First-principles data

CaF2-type cobalt disilicide, +1% uniaxial strain along [110]
functional: PET-MAD-S 1.6 (machine-learned potential)
energy relative to the unstrained structure: 0.702 meV per atom
stress along the uniaxial loading direction (positive for tension): 1.861 GPa

magnesium germanium nitride (space group R3m, #160), +2.4% biaxial strain in the (0001) plane
functional: PBEsol
cell volume per atom: 12.4 Å^3/atom

zincblende cadmium sulfide (space group F-43m, #216), at 0.5 GPa
functional: PET-MAD-S 1.6 (machine-learned potential)
lattice thermal conductivity at 300 K, averaged over x, y and z: 14.21 W m⁻¹ K⁻¹
average κ_L at 300 K (isotopically pure): 14.96 W m⁻¹ K⁻¹
lab value: CdS (P63mc) at ambient pressure: thermal conductivity = 15.9 W/(m K) (287 K)

CsCl-type AlIr
functional: PBEsol
cell volume per atom: 13.4 Å^3/atom

O3-sodium cobalt oxide (space group R-3m, #166)
functional: PET-OMAD-S (machine-learned potential)
bulk modulus K: 152 GPa

D022 tantalum trialuminide
functional: r2SCAN
minimum optical phonon frequency ω_min at the Γ point (imaginary modes negative): 164.7 cm^-1

rock-salt KBr (space group Fm-3m), at 6 GPa
functional: PBE
cell volume per atom: 29.4 Å^3/atom
lab value: KBr (Fm-3m) at ambient pressure: volume = 35.94 Å³/atom (diffraction)

indium phosphide, -1.2% uniaxial strain along [110]
functional: PBEsol
harmonic mean of the directional hole effective masses: 0.112 m0
isotropic shear modulus μ (Hill approximation): 32.25 GPa
VRH-averaged elastic modulus E: 83.66 GPa
energy relative to the unstrained structure: 1.093 meV per atom
stress along the uniaxial loading direction (positive for tension): -1.113 GPa
lab value: unstrained InP (F-43m): hole mass = 0.4 m_e (averaged), Young's modulus = 95 GPa (polycrystal); unstrained InP (zincblende, F-43m): shear modulus = 36.5 GPa (isotropic polycrystal average)